Calculated properties

DFT (r2SCAN) run on monoclinic Ge4 Mn1 Te5 in Cm, #8 finished: average volume per atom = 27 Å³ per atom
r2SCAN+rVV10 run on K2PdP2 in Cmcm finished: average volume per atom = 24 Å³ per atom; vs observed: volume 26.05 Å³/atom (diffraction)
hybrid DFT (HSE06) run on orthorhombic Cu1 Li5 S3 in Imm2, #44 finished: average volume per atom = 15 Å³ per atom
DFT (r2SCAN) run on La8LuIr in Cmcm finished: average volume per atom = 35 Å³ per atom
DFT (r2SCAN) run on LiCu2Ge in Fm-3m finished: average volume per atom = 12 Å³ per atom; vs observed: volume 12.78 Å³/atom (diffraction)
DFT (r2SCAN) run on trigonal Cu1 Sc1 Se2 in P3m1, #156 finished: average volume per atom = 21 Å³ per atom
DFT (PBE) run on Bi2SnTe4 in R-3m finished: average volume per atom = 35 Å³ per atom
DFT (r2SCAN) run on NaPd2Te3 in P-3m1 finished: average volume per atom = 27 Å³ per atom